Simulation summary

crystal  space group  system  functional  calculated energy gap [eV]  experimental value
Ga3AlP2SbAs  Pm, monoclinic  2/2 SL  r2SCAN  0.6  -
BaSrZr2O6  Pmma, orthorhombic  2/2 SL  HSE06  4.7  -
WMoCo3Ni3  P-6m2, hexagonal  1/1 SL  revPBE  0.0  -
PtO2  -  nanosheet, 180°-twisted bilayer, O-on-O stacking  LDA  1.5  -
NaLiZn3Te4  F-43m, cubic  2/2 SL  HSE06@PBE  2.1  -
CdI2-type HfS2  -  -  HSE06@PBE  1.7  band gap 1.99 eV (1T, CdI2-type, 300 K, optical absorption)
Sn4SSeTe2  Pm  -  LDA  0.4  -
InGaSbBi  R3m, rhombohedral  1/1 SL  HSE06  0.0  -
Ti4AlInN2  P-6m2, hexagonal  1/1 SL  r2SCAN  0.0  -
Sc2In2AlGaN6  Pmm2  2 + 2 superlattice  WC  1.4  -
RbLaHfZrO6  Cm, monoclinic  1/1 SL  HSE06@PBE  5.2  -
InSe  -  sheet  HSE06  2.4  -